| compound | space group | case | method | remark | result | experimental value |
|---|---|---|---|---|---|---|
| wurtzite-stannite Cu2MgSiS4 (120) surface | - | - | r2SCAN+rVV10 | - | surface energy 0.5 J/m² | - |
| Ge7PF32 | I-43m | - | optB86b-vdW | - | energy of formation -2.4 eV per atom | - |
| AgCu2AsS4 | Pmn21 | - | r2SCAN | - | shear modulus 27 GPa; Young's modulus 71 GPa | - |
| Sr4Bi2O | I4mm | - | r2SCAN+rVV10 | - | density 5.95 g/cm³; energy above competing phases -72 meV/atom; cohesive energy 3.97 eV/atom | - |
| Y3CuSi2 | Pnma | - | r2SCAN | - | net moment 0.0 μB per atom | - |
| magnesium orthovanadate | C2/m | - | r2SCAN | - | energy above competing phases -24 meV/atom | - |
| ordered InAs0.75P0.25 | Pmm2 | Li at an interstitial site | a hydrogen-like model (on r2SCAN+rVV10's band mass) | a hydrogen-like estimate | defect's donor level, below the conduction-band bottom 0.00 eV; defect's deepest level, from the nearer band edge 0.00 eV | - |
| Y6WO12 | R-3 | - | a search for surface states (r2SCAN) | - | calculated reach of empty surface states into the gap 0.04 eV; calculated reach of filled surface states into the gap 0.19 eV; calculated part of the gap that surface states fill 0.23 eV | - |
| anti-Ruddlesden-Popper Ba4Bi2O | - | - | HSE06 | - | calculated least direct gap 1.08 eV; calculated band gap with spin-orbit coupling 0.50 eV; density 6.24 g/cm³; energy above competing phases 6 meV/atom | - |
| InAl3As4 | P-43m | (100) surface | the study of adsorption in HSE06+D4 (starting from r2SCAN's structures) | - | adsorption energy of H by HSE06+D4 0.61 eV | - |
| AuIn5Te8 (001) surface | P-42m | - | r2SCAN+rVV10 | may be polar | surface energy 0.3 J/m² | - |
| Ti3AsN | Cmcm | - | PBEsol | - | shear modulus 107 GPa; Young's modulus 269 GPa | - |
| HgCdTeS | Pna21 | neutral Cd vacancy, Cd-rich chemical potentials | r2SCAN+rVV10 | - | defect formation energy 2.7 eV | - |
| NdCuS2 (001) surface | P21/c | - | r2SCAN+rVV10 | - | surface energy 0.9 J/m² | - |
| ZrIrSb | F-43m | - | r2SCAN | - | bulk modulus 162 GPa | - |
| bismuth nickel manganese oxide | C2/c | - | r2SCAN+U | - | density 8.87 g/cm³; energy above competing phases 15 meV/atom | - |
| silver indium tungstate | P2/c | - | HSE06 | - | calculated least direct gap 3.93 eV; density 7.79 g/cm³; energy above competing phases 7 meV/atom | AgInW2O8 (P2/c): band gap = 3.12 eV (nanostructure, UV-vis diffuse reflectance) |
| LaMg4In2 | P42/mnm | H at an interstitial site | r2SCAN | - | binding energy of one added H atom 0.31 eV; volume that one added H atom takes up 1.1 Å³; change of the cell's net moment with one H atom added 0.00 μB | - |
| Ba3CoO5 | Pnma | - | r2SCAN | - | energy of formation -2.4 eV per atom | - |
| ordered Cd0.5Zn0.5Te | I-42d | Bi at the Te position | r2SCAN+rVV10, against HSE06's band edges | - | defect's acceptor level, above the valence-band top 0.60 eV; defect's deepest level, from the nearer band edge 0.60 eV | - |
| Cu2In2SeS3 | C2 | Cd at the In position | the study of a defect (r2SCAN, against HSE06's band edges) | - | defect's formation energy in mid-gap, under the growth that favours it 0.36 eV | - |
| Gd2W3O12 | Pbcn | - | r2SCAN | - | bulk modulus 34 GPa | - |
| Sr2Pd3Sb3 (116) surface | Immm | - | r2SCAN | - | work function 4.0 eV | - |
| Sr8As5Br | I-4 | - | r2SCAN+rVV10 | - | calculated band gap 1.7 eV | - |
| Zn2SnSiN4 (010) surface | Pmn21 | - | r2SCAN | - | surface energy 1.2 J/m² | - |
| CaCeAg4 | Imm2 | - | r2SCAN | - | energy of formation -0.2 eV per atom | - |
| LiSn2As3 | Cc | - | r2SCAN | - | calculated band gap 0.6 eV | - |
| Bi24TaAs7S48 | P1 | - | r2SCAN+rVV10 | - | density 5.95 g/cm³; energy above competing phases 55 meV/atom; cohesive energy 3.35 eV/atom | - |
| CsYW2O8 | C2/c | - | r2SCAN | - | energy of formation -2.8 eV per atom | - |
| Mo3Al2C | P4132 | (210) surface | r2SCAN | - | surface energy 2.4 J/m² | - |
| Cd2Zn2Te3Se | C2 | neutral Zn vacancy, Zn-rich chemical potentials | r2SCAN+rVV10 | - | defect formation energy 2.8 eV | - |
| Co4Al3Ge | R-3m | - | r2SCAN | - | volume 11 Å³ per atom | - |